DFT results

ordered LiFeP₀.₅As₀.₅ in P4mm, #99 (magnetic moments reversed on every other (001) plane) was studied in PBE, where its cell volume per atom equals 14.0 A^3/atom.

Within r2SCAN, ThNi2Ge2 in I4/mmm (-0.75% biaxial strain in the (001) plane) is found to have a cell volume per atom of 16.6 A^3/atom.

Within rigid-ion Morse (force field), ordered Mg₂Sn₀.₅Si₀.₅O₄ in P2/m, #10 (pressurized to 3 GPa) is found to have a cell volume per atom of 10.1 A^3/atom.

Within PBE+U, barium aluminum zirconium oxide (BaAl₂ZrO₆) in R32, #155 is found to have a cell volume per atom of 11.1 A^3/atom.

Within PET-OMat-S (machine-learned potential), iron tin nitride (Fe₅SnN₆) in C2/m, #12 is found to have a cell volume per atom of 9.2 A^3/atom.

ZrSn₃Se₅Te₃ in P3m1, #156 was studied in LDA, where its cell volume per atom equals 27.0 A^3/atom.

MoAl₃ intermetallic in P4/mmm, #123 was studied in r2SCAN, where its cell volume per atom equals 15.5 A^3/atom. When MoAl3 (Cm) is measured, the volume is 15.11 Å³/atom (diffraction).

In₄NPAs₂ in P-42m, #111 (pressurized to 2 GPa) was studied in SevenNet-0 (machine-learned potential), where its cell volume per atom equals 24.4 A^3/atom.

Within MACE-MPA-0 (machine-learned potential), ordered PtIrGe₀.₅Si₁.₅ in Pm, #6 is found to have a cell volume per atom of 15.2 A^3/atom.

InGa4P5 in R3m was studied in PET-OMat-S (machine-learned potential), where its cell volume per atom equals 22.0 A^3/atom.

ordered Hf₀.₅Zr₀.₅GeO₄ in P422, #89 ((001) biaxial strain, ε = -1.2%) was studied in PBEsol, where its cell volume per atom equals 10.0 A^3/atom.

Within rev-vdW-DF2, ordered Si₁.₅Ge₀.₅C in P3m1, #156 is found to have a cell volume per atom of 14.0 A^3/atom.

Within LDA+U, Na2TiF6 in P-3m1 is found to have a cell volume per atom of 11.5 A^3/atom.

delafossite CuAlO₂ in R-3m, #166 was studied in RPBE, where its cell volume per atom equals 10.5 A^3/atom. Measurements on it find a volume of 10.04 Å³/atom (diffraction).

Within MACE-MPA-0+D3(BJ) (machine-learned potential), Te₃O₄ in Pmmm, #47 is found to have a cell volume per atom of 21.9 A^3/atom.

zinc tin sulfide (ZnSnS₂) in P-6m2, #187 was studied in rev-vdW-DF2, where its cell volume per atom equals 27.6 A^3/atom.

hafnium tungsten titanium silicide (HfWTi₂Si₄) in Pm, #6 ((001) biaxial strain, ε = -3%) was studied in PBEsol, where its cell volume per atom equals 14.4 A^3/atom.

FeCoB in Pbcm (-0.75% uniaxial strain along [001]) was studied in PBE, where its cell volume per atom equals 8.8 A^3/atom.

ordered Ga₀.₅Al₀.₅As₀.₅Sb₀.₅ in R3m, #160 was studied in SCAN, where its cell volume per atom equals 25.6 A^3/atom.

tantalum tungsten molybdenum selenide (TaWMo₂Se₈) in P3m1, #156 was studied in PBE+D3(BJ), where its cell volume per atom equals 20.2 A^3/atom.

Within PBEsol, iron nickel oxide (FeNiO₂) in C2/m, #12 (-2.25% uniaxial deformation along [010]) is found to have a cell volume per atom of 9.0 A^3/atom.

KSrLaTeO₆ in F-43m, #216 was studied in PBE, where its cell volume per atom equals 15.4 A^3/atom.

Ti2Nb3Mo3 in Pmm2 (+2.4% biaxial strain in the (010) plane) was studied in r2SCAN, where its cell volume per atom equals 16.9 A^3/atom.

vanadium silicide (VSi) in Cmmm, #65 was studied in PBE, where its cell volume per atom equals 13.0 A^3/atom.